First-principles data

Within MACE-MPA-0 (machine-learned potential), ordered Ta0.5Nb0.5N (P-6m2, hexagonal) is found to have a bulk modulus of 404 GPa.

CdZn2SSe2 (I-4m2, tetragonal) was studied in DFT (PBE), where its bulk modulus equals 56 GPa.

CdO (Fm-3m, cubic) (at a pressure of 8 GPa) was studied in PET-OMAD-S (machine-learned potential), where its bulk modulus equals 180 GPa. Experimentally, CdO (Fm-3m) at ambient pressure has a bulk modulus of 140 GPa.

PdTe2 (P-3m1) (at 1 GPa) was studied in DFT (PBEsol), where its bulk modulus equals 76 GPa. As measured, PdTe2 (trigonal CdI2 type, P-3m1) has a bulk modulus of 102 GPa (high-pressure X-ray diffraction).

Within DFT (PBEsol), ordered Zn0.5Cd0.5Se (P-4m2, tetragonal) is found to have a bulk modulus of 58 GPa.

Within DFT (PBEsol), NaYS2 (R-3m, rhombohedral) is found to have a bulk modulus of 49 GPa.

TiNbRu2 (P4/mmm) was studied in DFT (PBEsol), where its bulk modulus equals 246 GPa.

RbTlO2 (R-3m, rhombohedral) was studied in PET-OMAD-S (machine-learned potential), where its bulk modulus equals 79 GPa.

Within DFT (PBE), YLuP2O8 (I-4m2) is found to have a bulk modulus of 137 GPa.

Within PET-MAD-S 1.6 (machine-learned potential), TaWGe4 (P4/mmm, tetragonal) is found to have a bulk modulus of 154 GPa.

Within PET-OMAD-S (machine-learned potential), ScAgSn (F-43m, cubic) is found to have a bulk modulus of 80 GPa.

In4Sb3As (P-43m) was studied in PET-OMAD-S (machine-learned potential), where its bulk modulus equals 43 GPa.

Within DFT (PBEsol), Zr2VCN2 (P-3m1) (remark: doubtful) is found to have a bulk modulus of 270 GPa.

Within DFT (PBEsol), rhombohedral GeTe (+1% isotropic strain within the (0001) plane) is found to have a bulk modulus of 42 GPa. When unstrained GeTe (R3m) is measured, the bulk modulus is 36.7 GPa (resonant ultrasound spectroscopy at room temperature).

NaCl-type LiI was studied in DFT-LDA, where its bulk modulus equals 26 GPa. When LiI (Fm-3m) is measured, the bulk modulus is 19.16 GPa (NaCl structure, 298 K, from single-crystal elastic constants).

Within PET-OMAD-S (machine-learned potential), CaCd2As2 (P-3m1) is found to have a bulk modulus of 54 GPa.